CaCu2HfS4 [I222], at 3 GPa
functional: DFT-r2SCAN
average volume per atom: 19 A^3/atom

ScAl6BN8 [#156]
functional: DFT-PBEsol
average volume per atom: 10 A^3/atom

Mg2AlSi2 [#71], +0.8% uniaxial strain along [010]
functional: DFT-r2SCAN
average volume per atom: 18 A^3/atom

SrO [#221]
functional: PET-OMat-S (machine-learned potential)
average volume per atom: 16 A^3/atom
measured: SrO (Fm-3m): volume = 17.01 Å³/atom (diffraction)

PbCd2Se2Te [#156]
functional: DFT (LDA)
average volume per atom: 25 A^3/atom

Mo3Zn [#223]
functional: DFT-PBEsol
average volume per atom: 15 A^3/atom

Ge2ZrSnO6 [#6]
functional: DFT-r2SCAN
average volume per atom: 14 A^3/atom

Ru2PdNi3GeSi2 [#40], at 6 GPa
functional: PET-OMat-S (machine-learned potential)
average volume per atom: 12 A^3/atom